formula	space group	case	experiment	functional	remark	volume [Å³/atom]
AgInC4N4	P-43m	at 1.5 GPa	-	PBEsol	-	24.4
LaPtP	I4₁md	-	-	r²SCAN	-	21.2
BaCo₂F₆	P3̄1m	uniaxial strain ε = +1.6% along [112̄0]	-	MACE-MPA-0 (machine-learned potential)	-	16.6
KHCl2	C2/c	-	-	MACE-MPA-0 (machine-learned potential)	doubtful: it relaxed to a cell whose proportions differ from the given one's by over 8%	28.3
wurtz-stannite Cu₂CdSiS₄	-	at 2.5 GPa	Cu2CdSiS4 (Pmn21) at ambient pressure: volume = 19.24 Å³/atom (diffraction)	MACE-MPA-0 (machine-learned potential)	-	19.1
Rb₂ZnSe₂	Ibam	-	-	AM05	-	32.4
LuIn2GaO6	P-6m2	-	-	PBEsol	-	12.8
In3Al2PAs4	R3m	-	-	PBEsol	-	25.4
LaYMo2N6	Amm2	-	-	r²SCAN	-	14.4
In2AlGaSe4	C2	-	-	vdW-DF2	-	32.6
ordered Sn₀.₁₂₅Ge₀.₆₂₅Si₀.₂₅	Pmm2	-	-	GFN1-xTB (tight binding)	-	24.6
ordered GeS₀.₅Se₀.₂₅Te₀.₂₅	C2/m	-	-	r²SCAN	-	22.0
InZn₂	R3̄m	-	-	HSE12s	-	21.7
Mg₂SiO₄	P3̄m1	under biaxial strain of +1% in the (0001) plane	unstrained Mg2SiO4 (Pnma): volume = 10.37 Å³/atom (295 K, diffraction)	r²SCAN+D3(BJ)-ATM	-	10.5
GeSe	P3m1	-	GeSe (Pnma): volume = 22.91 Å³/atom (diffraction)	LDA	-	23.5
LuZnAl	Imma	-	-	LDA	-	17.5
Ta₅W	Cmmm	-	-	PET-OMat-S (machine-learned potential)	-	17.9
oP10-CrB₄	-	-	CrB4 (Immm): volume = 7.48 Å³/atom (293 K, diffraction)	PET-OMat-S (machine-learned potential)	-	7.4
TiWRhAl₃	Amm2	-	-	HSE06	-	14.8
In2AlGaSbAs3	Cm	-	-	r²SCAN	-	27.0
ordered MgS₀.₆Se₀.₄	Cm	under biaxial strain of -1.2% in the (001) plane	-	r²SCAN	-	23.8
NbRuSi	P-6m2	-	-	BLYP	-	15.7
HfTaGaC	P3̄m1	under biaxial strain of +1% in the (112̄0) plane	-	HSE06	-	15.4
TaMo₇	Cmmm	-	-	r²SCAN	-	15.9
Mg₃Mn₂FePt₆	Cmmm	-	-	MACE-MPA-0 (machine-learned potential)	not the ground state	15.2
Ni3Sb	P63/mmc	-	Ni3Sb (Pmmn): volume = 13.02 Å³/atom (diffraction)	HSE06	-	12.5
ordered W₀.₅Mo₀.₅S₂	P6̄m2	under biaxial strain of +4.5% in the (0001) plane	-	rev-vdW-DF2	-	19.3
WTiS₂Se₂	R3m	-	-	SCAN+rVV10	-	19.9
CaMgZnAl	F4̄3m	at 6 GPa	-	PBEsol	-	18.5
L21 NbFe₂Al	-	-	-	r²SCAN	-	12.7
PGaSO6	P312	-	-	PBEsol	-	9.5
TiSn₃S₈	R3̄m	-	-	PBEsol	-	22.3